DFT results

At the OFR2 level, WHf₂C₃ in #164 shows a density of states within about 0.2 eV of the Fermi level of 0.231 states/eV per atom. According to MS0, γ-CuBr in #216 has a volume of 22.5 Å³/atom. When it is measured, the volume is 23.09 Å³/atom (diffraction).